Simulation summary

rSCAN run on CaAlIn5 (space group P4/mmm) (remark: doubtful: it includes the strain energy of another functional's geometry) finished: formation energy = -0.2 eV atom⁻¹
r²SCAN run on CuNiGe (space group Amm2, orthorhombic) finished: formation energy = 0.0 eV atom⁻¹
LDA run on ScTiCu4SiAl (space group P4/mmm, tetragonal) (remark: doubtful: it includes the strain energy of another functional's geometry) finished: formation energy = -0.4 eV atom⁻¹
HSE run on WMoTi4C4 (space group Pm, monoclinic) finished: near-Fermi-level density of states (DOS, window half-width ≈ 0.4 eV) = 0.196 states/eV per atom, max. Γ phonon freq. (computed cell) = 735.3 cm⁻¹
N12-SX run on SnO2 (space group P21, monoclinic) finished: calculated bandgap = 3.8 eV [experimental value: SnO2 (phase not stated): band gap 3.5 eV (before swift heavy ion irradiation)]
WC run on In4AlPAs4 (space group Imm2), +3% uniaxial strain along [100] finished: calculated bandgap = 0.0 eV
HSE run on WMoGe2Si2 (space group Cmmm, orthorhombic) finished: near-Fermi-level density of states (DOS, window half-width ≈ 0.2 eV) = 0.058 states/eV per atom
rev-vdW-DF2 run on InAgCu4 (space group C2/m, monoclinic), keeping the Au4AgIn lattice finished: near-Fermi-level density of states (DOS, window half-width ≈ 0.2 eV) = 0.350 states/eV per atom
mBEEF run on α-quartz GeO2 (space group P3121) finished: average volume per atom = 14 Å³ per atom [experimental value: volume 13.54 Å³/atom (298 K, diffraction)]
r²SCAN run on CuInSTe (space group I212121) (remark: doubtful: the gap is so narrow that the bands may be inverted) finished: harmonic mean of the directional hole effective masses = 0.128 m0
PET-OMat-S (machine-learned potential) run on Heusler Fe2MnSi, uniaxially strained by -1.5% along [001] finished: lowest ω_opt(Γ) (< 0 if imaginary) = 269.6 cm⁻¹
PET-MAD-S 1.6 (machine-learned potential) run on Ag2Sr2SeTeF2 (space group P4mm, tetragonal) (remark: without LO-TO splitting) finished: highest phonon wavenumber at q = 0 (without LO–TO splitting) = 266 cm⁻¹
optPBE-vdW run on YLuCuO2 (space group I4mm) finished: average volume per atom = 17 Å³ per atom
r²SCAN run on Al2ZnSe4 (space group I-42m, tetragonal), +2% (110) biaxial strain, out-of-plane dimension fixed finished: lowest ω_opt(Γ) (< 0 if imaginary) = 92.00 cm⁻¹
GGA-PBEsol run on Ga5BN6 (space group P3m1) finished: average volume per atom = 10 Å³ per atom
DD-r2SCANH run on NbYO4 (space group P2/c, monoclinic) finished: calculated bandgap = 5.6 eV [experimental value: NbYO4 (C2/c): band gap 4.1 eV (powder, absorption edge and luminescence excitation)]
PET-MAD-S 1.6 (machine-learned potential) run on CuTaHf (space group P4/nmm, tetragonal) finished: bulk modulus B = 130 GPa
r2SCAN+SOC run on GaLaSi (space group Pmmm, orthorhombic) finished: calculated bandgap = 0.0 eV
mBEEF run on Al2AuPdTa2 (space group C2/m, monoclinic) finished: near-Fermi-level density of states (DOS, window half-width ≈ 0.2 eV) = 0.531 states/eV per atom
GGA-PBEsol run on ZnCo2TiGe2 (space group P-3m1, trigonal) finished: ab-plane ρ × λ = 15.85 10⁻¹⁶ Ω m², ρλ product along [001] = 11.65 10⁻¹⁶ Ω m², Voigt-Reuss-Hill Poisson ratio ν_VRH = 0.319, longitudinal sound speed in the polycrystalline material = 5.540 km s⁻¹, isotropic aggregate VS = 2.854 km s⁻¹, elastic Debye temperature θD = 404.1 K
PET-MAD-S 1.6 (machine-learned potential) run on AgCs5Cl4 (space group I4/mmm, tetragonal), uniaxially strained by -1.6% along [001] finished: average volume per atom = 44 Å³ per atom
PBEsol+DMFT run on AuNi2Si (space group P4/mmm, tetragonal) finished: maximum dynamically screened moment of a d shell in the paramagnetic state = 0.086 μ_B, largest instantaneous d-shell magnetic moment = 0.983 μ_B, quasiparticle mass renormalization = 1.334
r²SCAN run on Sn2Ag4S2Te3Se (space group P1, triclinic) (remark: without LO-TO splitting) finished: highest phonon wavenumber at q = 0 (without LO–TO splitting) = 283 cm⁻¹
rMS-RPBEl run on MgCuP (space group P4/nmm) finished: calculated bandgap = 0.3 eV